Within rMS-RPBEl, the Sn₃GeSi₂ (010) surface (space group Cm, #8) (8.5-Å-thick slab passivated with hydrogen) is found to have an ionization energy of 4.54 eV.
Co₄Fe₃Ni (space group P6̄m2, #187) was studied in PBEsol+DMFT, where its largest lasting moment of a d shell in the paramagnet equals 1.432 μB, its largest instantaneous moment of a d shell equals 2.221 μB and its mass enhancement of the quasiparticles equals 2.480.
Within HSE03, a neutral Na vacancy (site 2 of 3) in Na5NpO6 (space group C2/m) (36-atom cell) (remark: doubtful: the k-mesh, or the interpolation on it, may be too coarse) is found to have a computed widest gap near the Fermi level of 2.447 eV and a computed gap between filled and empty levels of 0.000 eV.
A neutral Ti vacancy in TiNbZn2 (space group P4/mmm) (32-atom cell) was studied in GGA-PBEsol, where its density of states within about 0.4 eV of the Fermi level equals 0.778 states/eV per atom.
In₄AlAsSb₄ (space group Imm2, #44) was studied in GGA-PBEsol, where its lowest optical phonon at the zone centre (negative if imaginary) equals 33.25 cm⁻¹.
Within r²SCAN, Nb₄VMo₃Cr₁₆ (space group P4̄3m, #215) is found to have a computed band gap of 0.00 eV.
Rh₂Al₅ (space group P6₃/mmc, #194) was studied in AM05 (remark: doubtful: it includes the strain energy of another functional's geometry), where its energy of formation equals -0.72 eV/atom.
A neutral oxygen vacancy in Ti₆Sn₂O (space group Fm3̄m, #225) (calculated in a cell of 36 atoms) was studied in r2SCAN+D3(BJ)-ATM, where its density of states within about 0.4 eV of the Fermi level equals 1.047 states/eV per atom.
Within GGA-PBEsol, Cs2RbNa15As6 (space group P31m) is found to have an energy of formation of -0.36 eV/atom.
Within GGA-PBEsol, a cobalt dopant on a silicon site (site 2 of 7) in Ge₇Si₇C₂ (space group P1, #1) (1 of 14 replaced) is found to have a substitution energy of 0.48 eV.
Within r²SCAN, La₃Ag₂Ga₄ (space group C2/m, #12) is found to have a shortest distance between two atoms of 2.638 Å.
Within PET-MAD-S 1.6 (machine-learned potential), PdGa₃Sn (space group P2₁/m, #11) is found to have a volume of 18.6 Å³/atom.
ScRhTe (space group F4̄3m, #216) was studied in r²SCAN, where its lattice constant a equals 6.276 Å.
As measured, MoTe2 (P63/mmc) has a volume of 24.96 Å³/atom (diffraction). Within rVV10, MoTe₂ (space group P6₃mc, #186) is found to have a volume of 26.9 Å³/atom.
Within r2SCAN+rVV10+SOC, I substituting for Se (site 1 of 3) in Ge4SSe3 (space group P21) (1 in 12) (remark: doubtful: it includes the strain energy of another functional's geometry) is found to have a substitution energy of 1.04 eV.
the Pd₂AuCu₂ (001) surface (space group C2/m, #12) (12.9 Å slab) was studied in HSE, where its work function equals 4.54 eV.